We ran r²SCAN on the (11-20) surface of BaPbF6 (R-3) (3.7 Å film) and found that its ionization potential is 9.52 eV.
We ran r²SCAN on the tetragonal magnesium sulphate (100) surface (I-4, no. 82) (10.4 Å thick) and found that its ionization potential is 8.62 eV.
We ran HSE on the trigonal BiCdKCl6 (11-20) surface (P312, no. 149) (13.8 Å thick) and found that its ionization potential is 7.91 eV.
We ran GGA-PBEsol on the (11-20) surface of AgInSe2 (R3m) (6.5 Å film) and found that its ionization potential is 5.31 eV.
When the hexagonal VNbLi2Se4 (11-20) surface (P-6m2, no. 187) (8.6 Å thick) is calculated with HSE12s (remark: doubtful), the ionization potential is 4.68 eV.
We ran GGA-PBEsol on the (010) surface of InAl2N3 (Cc) (4.9 Å film) and found that its ionization potential is 4.85 eV.
When a two-dimensional structure of trigonal ReLi2Br6 (P-31m, no. 162) (2-layer stack) is calculated with DFT-LDA (remark: not the ground state), the ionization potential is 6.19 eV.
When the hexagonal LuTeH (11-20) surface (P-6m2, no. 187) (3.9 Å thick) is calculated with GGA-PBEsol, the ionization potential is 5.52 eV.
When the hexagonal BeLiAs (11-20) surface (P6_3mc, no. 186) (5.8 Å thick) is calculated with PBEsol+D3(BJ), the ionization potential is 4.39 eV.
When the trigonal Zn3S2Se (10-10) surface (P31m, no. 157) (17.3 Å thick) is calculated with r²SCAN, the ionization potential is 6.16 eV.
When the (110) surface of AgAlO2 (I-42d) (10.5 Å film) is calculated with GGA-PBEsol, the ionization potential is 6.09 eV.
When a (101) surface slab of RbIF (ca. 8 Å thick, in the ordered crystal's own setting, outermost Rb sites occupied by Na) is calculated with r²SCAN, the ionization potential is 5.27 eV.
When the cubic AuSrP (001) surface (P2_13, no. 198) (9.8 Å thick) is calculated with r²SCAN, the ionization potential is 3.77 eV.
We ran r²SCAN on the hexagonal magnesium boron nitride (0001) surface (P6_3/m, no. 176) (6.7 Å thick) and found that its ionization potential is 5.03 eV.
When a two-dimensional structure of SnTeS4 is calculated with GGA-PBEsol, the ionization potential is 5.94 eV.
We ran optPBE-vdW on a (001) slab of foordite (tin niobate) (11.1 Å thick) and found that its ionization potential is 6.91 eV.
We ran HSE on the tetragonal indium(III) phosphide (100) surface (P4_2/mnm, no. 136) (14.3 Å thick) and found that its ionization potential is 5.70 eV. Measurements on InP (F-43m) find an ionisation energy of 5.65 eV ((100) face, cleaned and annealed surface, UV photoemission).
We ran r²SCAN on the trigonal Pd3PtTe8 (10-10) surface (P-3m1, no. 164) (3.5 Å thick) and found that its ionization potential is 4.77 eV.
When neutral V_{Cl} (site 3 of 3) in a sheet of Nb3TeCl7 (calculated in a cell of 33 atoms) is calculated with HSE (remark: doubtful), the ionization potential is 5.61 eV.
We ran HSE on a two-dimensional structure of monoclinic InSbS4 (P2/m, no. 10) (2-layer stack) and found that its ionization potential is 6.97 eV.
When the (010) surface of K3LaF6 (C2/m) (6.7 Å film) is calculated with HSE, the ionization potential is 8.54 eV.
When a sheet of Ga2SeS (R3m) (4 layers) is calculated with DFT-LDA (remark: doubtful), the ionization potential is 5.03 eV.
When neutral V_{Se} (site 1 of 2) in a sheet of NbSe2I2 (calculated in a cell of 30 atoms) is calculated with SCAN+rVV10 (remark: doubtful), the ionization potential is 5.45 eV.
We ran revTPSS on the cubic SrNaAs (110) surface (F-43m, no. 216) (12.6 Å thick) and found that its ionization potential is 3.57 eV.
When the (100) surface of tetragonal BaO2 (I4/mmm) (20.8 Å film) is calculated with DFT-LDA, the ionization potential is 3.69 eV.
When the (11-20) surface of RbRuF6 (R-3m) (7.8 Å film) is calculated with r²SCAN, the ionization potential is 8.53 eV.
When the trigonal Zn2SrP2 (11-20) surface (P-3m1, no. 164) (8.1 Å thick) is calculated with HSE, the ionization potential is 4.27 eV. As measured, Zn2SrP2 (P-3m1) has an ionisation energy of 5 eV (powder, photoelectron yield spectroscopy).
When the orthorhombic AgCsSe4 (100) surface (P2_12_12_1, no. 19) (8.6 Å thick) is calculated with PBEsol+D3(BJ), the ionization potential is 4.14 eV.
We ran GGA-PBEsol on the rhombohedral niobium sesquioxide (0001) surface (R-3, no. 148) (9.6 Å thick) and found that its ionization potential is 4.88 eV.
When a two-dimensional structure of monoclinic ZrS2I2 (C2/m, no. 12) (1L) is calculated with TASK, the ionization potential is 6.40 eV.
When the (100) surface of Ag2HgGeTe4 (I-42m) (15.8 Å film) is calculated with r²SCAN, the ionization potential is 5.61 eV.
When a sheet of Pb2HgO2Cl2 (C2/m) (2 layers) is calculated with TPSS, the ionization potential is 5.89 eV.